DFT results

rhombohedral TlCrTe2 in R-3m, No. 166 by r²SCAN+rVV10 => largest site-resolved magnetic moment 3.28 μ_B, volume magnetization μ_0M 0.32 T, absolute value of the spin polarization at E_F 85 %, energy change from FM to the most stable non-FM ordering 17 meV per magnetic atom
tetragonal Ti2FeCo3GaGe in P4/nmm, No. 129 by r2SCAN (remark: the magnetic order is undecided) => largest site-resolved magnetic moment 1.36 μ_B, volume magnetization μ_0M 0.00 T, absolute value of the spin polarization at E_F 0.00 %, energy change from FM to the most stable non-FM ordering -5 meV per magnetic atom
monoclinic Ba3Cr2O8 in C2, No. 5 by r²SCAN+U => largest site-resolved magnetic moment 0.77 μ_B, volume magnetization μ_0M 0.11 T, energy change from FM to the most stable non-FM ordering 1 meV per magnetic atom
rhombohedral AcFeO3 in R-3c, No. 167 by r²SCAN+U => largest site-resolved magnetic moment 3.92 μ_B, volume magnetization μ_0M 0.00 T, energy change from FM to the most stable non-FM ordering -272 meV per magnetic atom
tetragonal Fe5SiSb2 in I4/mcm, No. 140 by r2SCAN (remark: the magnetic order is undecided) => largest site-resolved magnetic moment 2.42 μ_B, volume magnetization μ_0M 0.00 T, absolute value of the spin polarization at E_F 0.00 %, energy change from FM to the most stable non-FM ordering -2 meV per magnetic atom
monoclinic Al24ZrGe4TcO48 in P2, No. 3 by r2SCAN (remark: the magnetic order is undecided) => largest site-resolved magnetic moment 1.67 μ_B, volume magnetization μ_0M 0.04 T, energy change from FM to the most stable non-FM ordering 0.0 meV per magnetic atom
monoclinic Mn4Al5Si3 in Cm, No. 8 by r2SCAN => largest site-resolved magnetic moment 0.89 μ_B, volume magnetization μ_0M 0.00 T, absolute value of the spin polarization at E_F 0.00 %, energy change from FM to the most stable non-FM ordering -23 meV per magnetic atom
Ce2Mo3O12 in C2/c by r2SCAN (remark: the magnetic order is undecided) => largest site-resolved magnetic moment 0.94 μ_B, volume magnetization μ_0M 0.09 T, energy change from FM to the most stable non-FM ordering 0.0 meV per magnetic atom
monoclinic Ba8MnFe3S16 in Pm, No. 6 by r²SCAN+rVV10 (remark: the magnetic order is undecided) => largest site-resolved magnetic moment 3.28 μ_B, volume magnetization μ_0M 0.10 T, absolute value of the spin polarization at E_F 60 %, energy change from FM to the most stable non-FM ordering -14 meV per magnetic atom
tetragonal Ag8Ru8O27 in P-4m2, No. 115 by r2SCAN => largest site-resolved magnetic moment 1.13 μ_B, volume magnetization μ_0M 0.00 T, absolute value of the spin polarization at E_F 0.00 %, energy change from FM to the most stable non-FM ordering -23 meV per magnetic atom
perovskite CuSeO3 by r²SCAN+U => largest site-resolved magnetic moment 0.70 μ_B, volume magnetization μ_0M 0.20 T, energy change from FM to the most stable non-FM ordering 3 meV per magnetic atom; vs measured: saturation moment per atom 0.14 μB (powder, magnetometry); CuSeO3 (P21/c): ordered moment 0.73 μB (for Cu, the larger of two copper sites' moments, at 1.5 K, by neutron diffraction, on a powder and a single crystal)
Mo3O8 in P21/m by r²SCAN+U => largest site-resolved magnetic moment 0.43 μ_B, energy change from FM to the most stable non-FM ordering -5 meV per magnetic atom
tetragonal CuPd6PtS8 in P-4, No. 81 by r2SCAN => largest site-resolved magnetic moment 0.24 μ_B, volume magnetization μ_0M 0.00 T, absolute value of the spin polarization at E_F 0.00 %, energy change from FM to the most stable non-FM ordering -14 meV per magnetic atom
trigonal U4Zr5C9 in P-31m, No. 162 by r2SCAN (remark: the magnetic order is undecided) => largest site-resolved magnetic moment 0.85 μ_B, volume magnetization μ_0M 0.05 T, absolute value of the spin polarization at E_F 4 %, energy change from FM to the most stable non-FM ordering -17 meV per magnetic atom
ScZrInB3 in P-3m1 by r2SCAN (remark: the magnetic order is undecided) => largest site-resolved magnetic moment 0.08 μ_B, volume magnetization μ_0M 0.05 T, absolute value of the spin polarization at E_F 8 %
Tm6GaSb2 in P-62m by r2SCAN (remark: 4f moments left out; the magnetic order is undecided) => largest site-resolved magnetic moment 0.32 μ_B, volume magnetization μ_0M 0.22 T, absolute value of the spin polarization at E_F 46 %, energy change from FM to the most stable non-FM ordering 3 meV per magnetic atom
tetragonal TcAl in P4/mmm, No. 123 by r2SCAN => largest site-resolved magnetic moment 1.17 μ_B, volume magnetization μ_0M 0.00 T, absolute value of the spin polarization at E_F 0.00 %, energy change from FM to the most stable non-FM ordering -30 meV per magnetic atom
cubic Sr2Ru2O7 in Fd-3m, No. 227 by r2SCAN => largest site-resolved magnetic moment 1.43 μ_B, volume magnetization μ_0M 0.01 T, absolute value of the spin polarization at E_F 61 %, energy change from FM to the most stable non-FM ordering -93 meV per magnetic atom
rutile VO2 by PBEsol => largest site-resolved magnetic moment 0.80 μ_B, volume magnetization μ_0M 0.40 T, absolute value of the spin polarization at E_F 87 %, energy change from FM to the most stable non-FM ordering 12 meV per magnetic atom
orthorhombic FeNi2Te in Cmcm, No. 63 by r2SCAN (remark: the magnetic order is undecided) => largest site-resolved magnetic moment 3.13 μ_B, volume magnetization μ_0M 0.72 T, absolute value of the spin polarization at E_F 21 %, energy change from FM to the most stable non-FM ordering 0.0 meV per magnetic atom
tetragonal Zr2RuPd2Bi2 in I4/mmm, No. 139 by r2SCAN (remark: the magnetic order is undecided) => largest site-resolved magnetic moment 0.26 μ_B, volume magnetization μ_0M 0.01 T, absolute value of the spin polarization at E_F 18 %, energy change from FM to the most stable non-FM ordering 0.0 meV per magnetic atom
NiHfF7 in P212121 by r²SCAN+rVV10 (remark: the magnetic order is undecided) => largest site-resolved magnetic moment 2.18 μ_B, volume magnetization μ_0M 0.33 T, energy change from FM to the most stable non-FM ordering 0.0 meV per magnetic atom
monoclinic Ni3Cu2 in C2/m, No. 12 by PBEsol (remark: the magnetic order is undecided) => largest site-resolved magnetic moment 0.63 μ_B, volume magnetization μ_0M 0.00 T, absolute value of the spin polarization at E_F 0.00 %, energy change from FM to the most stable non-FM ordering -2 meV per magnetic atom
monoclinic RuTaO5 in Cc, No. 9 by HSE06 => largest site-resolved magnetic moment 1.29 μ_B, volume magnetization μ_0M 0.00 T